compound  symmetry  case  functional  remark  result  experimental value
silver aluminum selenide (AgAlSe₂)  Cm, no. 8  -  r2SCAN  -  atomic volume 25 A^3/atom  AgAlSe2 (I-42d): volume 23.83 Å³/atom (diffraction)
SnSiO₃  R3m, no. 160  -  BLYP+D3(BJ)  doubtful  directional harmonic mean hole mass ⟨1/m_h*⟩⁻¹ 0.435 m₀; arithmetic mean of the Voigt and Reuss shear moduli 124.4 GPa; Hill-averaged Young's modulus 309.6 GPa; highest zone-center phonon frequency of the computed cell 769.8 cm⁻¹; ν_VRH 0.244; longitudinal wave speed c_L in a polycrystal 7.642 km/s  -
RhNi₅Cu₄  P4/mmm, no. 123  -  PET-OMat-S (machine-learned potential)  -  arithmetic mean of the Voigt and Reuss shear moduli 75.13 GPa; Hill-averaged Young's modulus 198.2 GPa; elastic stiffness constant C11 297.1 GPa; elastic stiffness constant C12 97.80 GPa; elastic stiffness constant C13 158.9 GPa; elastic stiffness constant C33 217.1 GPa  -
FeZnGe₂O₆  R3, no. 146  -  HSE06  -  maximum site-projected spin moment 3.690 Bohr magnetons  -
RuCo₃Ni₃  R3m, no. 160  biaxially strained by +1.5% in the (0001) plane  PBEsol  -  magnetization M 0.9 Bohr magnetons per atom  -
Fe₅BPb₂  I4/mcm, no. 140  -  r2SCAN  -  atomic volume 15 A^3/atom  -
Cr₂Rh₂CoNi  Pm, no. 6  -  PET-OMat-S (machine-learned potential)  -  softest optical mode frequency at q = 0 (negative if unstable) 153.1 cm⁻¹  -
TiFe₄In  F4̄3m, no. 216  -  LDA  doubtful  theoretical E_g 0.0 eV  -
Pt2Al  Pnma  -1.2% biaxial strain in the (010) plane  r2SCAN  -  cell length a 5.349 Å; b lattice parameter 4.129 Å; lattice constant c 7.846 Å; volumetric mass density 15.99 g/cm^3; ⟨d_NN⟩ 2.545 Å; distance from aluminum to the closest atom in its first coordination shell 2.545 Å  -
ZrV₂  P6/mmm, no. 191  -  SevenNet-l3i5 (machine-learned potential)  doubtful: it relaxed to a cell whose proportions differ from the given one's by over 8%  ΔH_f 0.3 eV atom⁻¹  -
molybdenum hexafluoride (MoF₆)  Pnma, no. 62  ε = +1.5% along [001], all other strain components zero  M05-2X  -  theoretical E_g 9.6 eV  -
YGaI₂Cl₂  P1̄, no. 2  (001) in-plane biaxial strain of +2%, no out-of-plane cell relaxation  vdW-DF  -  directional harmonic mean hole mass ⟨1/m_h*⟩⁻¹ 0.790 m₀  -
C₁₀H₉NO₂  P2₁, no. 4  -  HSE06+D3(BJ)  -  theoretical direct band gap 4.190 eV  -
Y₃RuZn₃Ge₂  P6̄2m, no. 189  -  r2SCAN+SOC  -  ΔH_f -0.7 eV atom⁻¹  -
CrPtF₆  P3̄1c, no. 163  -  r2SCAN  -  theoretical E_g 0.0 eV  -
Ta₃B₂  P4/mbm, no. 127  biaxially strained by -4.5% in the (110) plane  r2SCAN  -  DOS within ~0.2 eV of E_F 0.256 states/eV per atom; E_strain 97.01 meV atom⁻¹; half-trace of the in-plane stress tensor (compression negative) -29.19 GPa  -